Computed values

Crystal	Symmetry	System	experiment	Theory	Remark	top zone-centre optical mode [cm^-1]
MgCdZn2S4	R3m, rhombohedral	-3.6% uniaxial strain along [11-20]	-	GGA-PBEsol	without LO-TO splitting	384
Hf3S2Se3Te	P3m1, trigonal	-2.4% biaxial strain in the (0001) plane	-	rVV10	without LO-TO splitting	302
BaCd3Te4	Cmmm	-	-	PET-MAD-S 1.6 (machine-learned potential)	without LO-TO splitting	145
BSi2As	I-42d, tetragonal	-	-	HSE06 hybrid DFT	without LO-TO splitting	771
Cd2Sn2AsP3	C2, monoclinic	-	-	HSE06 hybrid DFT	without LO-TO splitting	345
SrAl2O4	Ama2	-	-	GGA-PBEsol	without LO-TO splitting	903
GeSb2Te4	R3m, rhombohedral	+0.75% shear strain between [1-100] and [0001]	GeSb2Te4 (alloy, R-3m): highest zone-centre phonon 172.5 cm⁻¹ (film, Raman scattering at 633 nm)	rVV10	without LO-TO splitting	171
GaAl2B2Sb5	R3m, rhombohedral	-0.5% uniaxial strain along [0001]	-	r2SCAN meta-GGA	without LO-TO splitting	575
K2GaF5	P4/mmm	-	-	r2SCAN+D3(BJ)-ATM	without LO-TO splitting	547
LiCaAs	P4/nmm, tetragonal	-	-	GGA-PBEsol	without LO-TO splitting	357
LaIrGa3	I4mm, tetragonal	on the lattice of LaNiGa3	-	MACE-MPA-0 (machine-learned potential)	without LO-TO splitting	240
Li2NaTaS4	P-42m	-	-	r2SCAN meta-GGA	without LO-TO splitting	451
Pb8S3Se4Te	R3m	-	-	GGA-PBEsol	without LO-TO splitting	215
InGa2P2Sb	Imm2	-0.75% uniaxial strain along [010]	-	HSE06 hybrid DFT	without LO-TO splitting	342
TiMn2Ga	Fm-3m	-	-	GGA-PBEsol	doubtful; without LO-TO splitting	293
FrCs3Br4	Cmmm, orthorhombic	-	-	PET-MAD-S 1.6 (machine-learned potential)	without LO-TO splitting	71
InAl5	Pmmm, orthorhombic	-	-	r2SCAN meta-GGA	doubtful; without LO-TO splitting	316
Sc2ZnGeO6	R3, rhombohedral	+5.4% shear strain between [11-20] and [1-100]	-	GGA-PBEsol	without LO-TO splitting	652
LaTaO4	I41/a, tetragonal	-	LaTaO4 (P21/c): highest zone-centre phonon 832 cm⁻¹ (polycrystal, 97.5% dense, infrared reflectivity fit)	PET-OMat-S (machine-learned potential)	without LO-TO splitting	800
MgCd5S6	Cm	-1.2% biaxial strain in the (010) plane	-	GGA-PBEsol	without LO-TO splitting	342
Ag2CuSiTe4	I-42m	-	-	r2SCAN meta-GGA	without LO-TO splitting	320
NbVS5	Pnma, orthorhombic	-	-	GGA-PBEsol	without LO-TO splitting	531
Al2PAsO8	Cmmm	on the lattice of Al2PSbO8	-	r2SCAN meta-GGA	without LO-TO splitting	815
KLi2As	Pmmn, orthorhombic	-	-	GGA-PBEsol	without LO-TO splitting	442
MgY3N	Pm-3m	-	-	DFT-LDA	without LO-TO splitting	365
Ca4Ga6O13	I-43m, cubic	-	-	HSE06 hybrid DFT	without LO-TO splitting	758
PbMgO2	Pnma, orthorhombic	at 8 GPa	-	r2SCAN meta-GGA	without LO-TO splitting	635
GaAl3AsSb3	P3m1, trigonal	+2.4% uniaxial strain along [0001]	-	PET-OMAD-S (machine-learned potential)	without LO-TO splitting	330
Ir2PdCd3	Cmmm	-	-	r2SCAN meta-GGA	without LO-TO splitting	193
Si2CGe	P3m1, trigonal	-	-	GGA-PBEsol	without LO-TO splitting	757
BaPtCd3	I4mm, tetragonal	-	-	r2SCAN meta-GGA	without LO-TO splitting	140
C15 TaV2	Fd-3m, cubic	-3% uniaxial strain along [110], other dimensions held	-	HSE06 hybrid DFT	without LO-TO splitting	352